Calculated properties

| crystal | space group | system | theory | remark | result | experiment |
|---|---|---|---|---|---|---|
| AsBi2Sc4Te | No. 65 | - | r²SCAN | - | average volume per atom 25 A^3/atom | - |
| GaNb2Ta | No. 123 | - | WC | - | electronic density of states near the Fermi level (within about 0.2 eV) 0.534 states/eV per atom; average v_F 3.635 10⁵ m/s | - |
| Ba2O6SnTa | No. 225 | - | r²SCAN | without LO-TO splitting | highest-frequency Γ mode without LO–TO splitting 760 cm^-1 | - |
| CuLa3Se7Sn | No. 173 | uniaxial strain ε = -1.5% along [11-20] | PBEsol | - | average volume per atom 25 A^3/atom | - |
| CsCl-type iron monosilicide | - | - | LDA | without LO-TO splitting | highest-frequency Γ mode without LO–TO splitting 334 cm^-1 | FeSi (cubic B20, P213): highest zone-centre phonon = 454 cm⁻¹ (single crystal, 4 K, far-infrared reflectivity) |
| In3Zr5 | No. 65 | - | HSE06 | - | calculated energy gap 0.0 eV | - |
| AuKRbSb | No. 11 | - | r2SCAN+D4 | doubtful: it includes the strain energy of another functional's geometry | enthalpy of formation -0.6 eV per atom | - |
| Pb5Se3Te2 | No. 71 | - | HSE06 | - | calculated energy gap 0.8 eV | - |
| Ba2Cu2HfSe5 | No. 12 | - | MACE-MPA-0 (machine-learned potential) | - | enthalpy of formation -1.3 eV per atom | - |
| As4Br4SSe3 | No. 8 | - | PET-OMat-S+D3(BJ) (machine-learned potential) | - | enthalpy of formation -0.4 eV per atom | - |
| LaLuSSe | No. 8 | - | BEEF-vdW | - | electronic density of states near the Fermi level (within about 0.4 eV) 0.529 states/eV per atom | - |
| In6PAs5 | P-4m2 | - | r2SCAN+D3(BJ)-ATM | - | enthalpy of formation -0.4 eV per atom | - |